Nb3VPt4Si4 (Pm) by r2SCAN meta-GGA → D_calc 11.28 g/cm^3, ⟨dNN⟩ 2.471 Å, lattice parameter along the a axis 6.365 Å, unit-cell parameter b 3.844 Å, lattice parameter c 7.355 Å, β (conventional cell) 90.17 °
VRu8 (I4/mmm) by WC → density of states within about 0.2 eV of the Fermi energy 1.191 states/eV per atom
TiCo6Pt5 (Cmmm) by SevenNet-l3i5 (machine-learned potential) → Hill-averaged shear modulus GH 80.27 GPa, E_Hill 213.9 GPa, Poisson's ratio (Hill) 0.333, isotropic aggregate VP 4.742 km s⁻¹, polycrystalline shear wave velocity 2.375 km s⁻¹, Debye characteristic temperature from elastic data 334.0 K
Ba2LaTaO6 (R-3) by HSE06 hybrid DFT → ΔEf -3.25 eV/atom
C10H14O4Pt (P-1), +1% biaxial strain in the (001) plane by HSE06 hybrid DFT (remark: doubtful) → directionally averaged hole effective mass (harmonic mean) 2.190 m_e
L10 CoPt, +1.12% shear strain between [100] and [001] by PBEsol+DMFT → maximum dynamically screened moment of a d shell in the paramagnetic state 1.412 μB, largest instantaneous d-electron local moment 1.849 μB, m*/m_band 3.284
Zr4NbN4 (I4/m) by r²SCAN+rVV10 → computed band gap 0.00 eV
Fe4CoNi15 (P4/mmm), at 3 GPa by r2SCAN meta-GGA → dilatation ΔV/V -1.386 %
ZrSnSi2O8 (I-4) by DFT-LDA (remark: doubtful) → directionally averaged hole effective mass (harmonic mean) 1.576 m_e
BiAsSe2Te (R-3m) by rev-vdW-DF2 → ΔEf -0.15 eV/atom
Zn3InAlSe6 (R3), -1.5% biaxial strain in the (0001) plane by HSE06 hybrid DFT → absorption edge at α = 10 μm⁻¹ 3.833 eV, R(589 nm) 19.29 %, n at 589 nm 2.566, optical extinction coefficient at a wavelength of 589 nm 0.000, n at 193 nm 2.508, optical extinction coefficient at a wavelength of 193 nm 1.768
Ba3Zn2Sn2Pb2 (Cm) by r2SCAN meta-GGA → ΔEf -0.62 eV/atom
La2Co3RuGe4 (P-4m2) by PET-OMat-S (machine-learned potential) → volume 17.8 A^3/atom
CdSnSi2O7 (C2) by r2SCAN meta-GGA → volume 12.0 A^3/atom
FeGe2 (I4/mcm), +1.5% uniaxial strain along [001] by LAK → R(589 nm) 56.10 %, n at 589 nm 3.583, optical extinction coefficient at a wavelength of 589 nm 3.412, n at 193 nm 1.075, optical extinction coefficient at a wavelength of 193 nm 2.861
Ta2OsIr2NiZn2 (P-4m2) by PET-OMat-S (machine-learned potential) (remark: doubtful: it relaxed to a cell whose proportions differ from the given one's by over 8%; without LO-TO splitting) → highest Γ-point phonon frequency 214 cm⁻¹
MgPbZn2Se2S2 (Cm), on the lattice of MgHgZn2Se2S2 by HISS+SOC → computed band gap 1.55 eV
MoCo5 (Cmmm), -3% biaxial strain in the (100) plane by MACE-MPA-0 (machine-learned potential) → volume 11.0 A^3/atom
HfZrB (P2/m) by GGA-PBEsol → density of states within about 0.4 eV of the Fermi energy 0.619 states/eV per atom
AlB2-type CrB2, +0.5% uniaxial strain along [0001] by DFT-LDA → magnetization M 0.00 μ_B/atom
Ge2Bi2Se5, sheet by DFT-LDA → electron affinity 5.08 eV
GeP (Cmc21) by SevenNet-0+D3(BJ) (machine-learned potential) (remark: doubtful: it relaxed to a cell whose proportions differ from the given one's by over 8%) → volume 20.8 A^3/atom; vs experiment: GeP (C2/m): volume = 20.75 Å³/atom (90 K, diffraction)
oxide argyrodite Li6PO5Br by SevenNet-0 (machine-learned potential) → volume 11.4 A^3/atom
FeNiSb (P-62m) by BEEF-vdW (remark: not the ground state) → ΔEf 0.12 eV/atom
D022-MgAl3 by r2SCAN meta-GGA → volume 17.3 A^3/atom
C6H7NO3 (P21/m), at 3 GPa by r²SCAN+D3(BJ) → lowest q = 0 optical phonon frequency ν_opt (minus sign if imaginary) 33.47 cm⁻¹
Pd4Ag5 (C2/m), +0.75% biaxial strain in the (001) plane by r2SCAN meta-GGA → volume 16.3 A^3/atom
RuW3Ni2Co2Al8 (Fmmm) by GGA-PBEsol → ΔEf -0.30 eV/atom
C3H6N8 (P-1), at 1 GPa by DSH → computed band gap 6.91 eV
Au2CdGeS4 (Pmn21) by PBE0 → computed band gap 2.71 eV
CuCd2GaS4 (Pmn21), on the lattice of CuCd2GaSe4 by DFT-LDA (remark: doubtful: the gap is so narrow that the bands may be crossed or inverted) → computed direct gap Eg,dir 0.097 eV
N (P-1), -1.5% uniaxial strain along [010] by r²SCANh → computed band gap 8.39 eV; vs experiment: N2 (Pa-3): optical gap = 8.5 eV (film, 6 K, VUV absorption)